Al6C3N2 (R-3m), temperature: 300 | Boltzmann equation in the hybrid HSE06 | average lattice thermal conductivity at 300 K (HSE06) 25.22 W m⁻¹ K⁻¹ | lattice contribution to the thermal conductivity at 300 K, minimized over direction (Boltzmann equation, HSE06 hybrid functional) 23.02 W m⁻¹ K⁻¹ | lattice thermal conductivity anisotropy ratio κ_max/κ_min at 300 K (BTE, HSE06) 1.14 | phonon ⟨Γ/ω⟩ at 300 K (HSE06, BTE) 1.24 % | proportion of lattice thermal conductivity due to interband phonon tunnelling at 300 K (Boltzmann transport, HSE06) 2.43 %
Al2CaO4 (P2_1), temperature: 300 | Boltzmann equation in the hybrid HSE06 | average lattice thermal conductivity at 300 K (HSE06) 2.33 W m⁻¹ K⁻¹ | lattice contribution to the thermal conductivity at 300 K, minimized over direction (Boltzmann equation, HSE06 hybrid functional) 2.16 W m⁻¹ K⁻¹ | phonon ⟨Γ/ω⟩ at 300 K (HSE06, BTE) 3.05 % | proportion of lattice thermal conductivity due to interband phonon tunnelling at 300 K (Boltzmann transport, HSE06) 31.38 %
Mg4TiN4 (Cmcm), temperature: 300 | Boltzmann equation in the hybrid HSE06 | average lattice thermal conductivity at 300 K (HSE06) 13.6 W m⁻¹ K⁻¹ | lattice contribution to the thermal conductivity at 300 K, minimized over direction (Boltzmann equation, HSE06 hybrid functional) 11.88 W m⁻¹ K⁻¹ | lattice thermal conductivity anisotropy ratio κ_max/κ_min at 300 K (BTE, HSE06) 1.25 | phonon ⟨Γ/ω⟩ at 300 K (HSE06, BTE) 1.64 % | proportion of lattice thermal conductivity due to interband phonon tunnelling at 300 K (Boltzmann transport, HSE06) 4.64 %
GaCdSbS (Pmn2_1), temperature: 300 | Boltzmann equation in the hybrid HSE06 | average lattice thermal conductivity at 300 K (HSE06) 8.7 W m⁻¹ K⁻¹ | lattice contribution to the thermal conductivity at 300 K, minimized over direction (Boltzmann equation, HSE06 hybrid functional) 7.24 W m⁻¹ K⁻¹ | lattice thermal conductivity anisotropy ratio κ_max/κ_min at 300 K (BTE, HSE06) 1.36 | phonon ⟨Γ/ω⟩ at 300 K (HSE06, BTE) 1.19 % | proportion of lattice thermal conductivity due to interband phonon tunnelling at 300 K (Boltzmann transport, HSE06) 0.55 %
ScB3O6 (Ibam), temperature: 300 | Boltzmann equation in the hybrid HSE06 | average lattice thermal conductivity at 300 K (HSE06) 6.44 W m⁻¹ K⁻¹ | lattice contribution to the thermal conductivity at 300 K, minimized over direction (Boltzmann equation, HSE06 hybrid functional) 4.89 W m⁻¹ K⁻¹ | lattice thermal conductivity anisotropy ratio κ_max/κ_min at 300 K (BTE, HSE06) 1.92 | phonon ⟨Γ/ω⟩ at 300 K (HSE06, BTE) 2.32 % | proportion of lattice thermal conductivity due to interband phonon tunnelling at 300 K (Boltzmann transport, HSE06) 9.57 %
AgSbTe (Pnma), temperature: 300 | Boltzmann equation in the hybrid HSE06 | average lattice thermal conductivity at 300 K (HSE06) 1.38 W m⁻¹ K⁻¹ | lattice contribution to the thermal conductivity at 300 K, minimized over direction (Boltzmann equation, HSE06 hybrid functional) 1.05 W m⁻¹ K⁻¹ | lattice thermal conductivity anisotropy ratio κ_max/κ_min at 300 K (BTE, HSE06) 1.77 | phonon ⟨Γ/ω⟩ at 300 K (HSE06, BTE) 4.90 % | proportion of lattice thermal conductivity due to interband phonon tunnelling at 300 K (Boltzmann transport, HSE06) 6.00 %
chalcopyrite GaAgSe2, temperature: 300 | Boltzmann equation in the hybrid HSE06 | average lattice thermal conductivity at 300 K (HSE06) 1.2 W m⁻¹ K⁻¹ | lattice contribution to the thermal conductivity at 300 K, minimized over direction (Boltzmann equation, HSE06 hybrid functional) 1.17 W m⁻¹ K⁻¹ | lattice thermal conductivity anisotropy ratio κ_max/κ_min at 300 K (BTE, HSE06) 1.04 | phonon ⟨Γ/ω⟩ at 300 K (HSE06, BTE) 3.97 % | proportion of lattice thermal conductivity due to interband phonon tunnelling at 300 K (Boltzmann transport, HSE06) 9.31 %; vs experimental value: thermal conductivity 1 W/(m K) (295 K)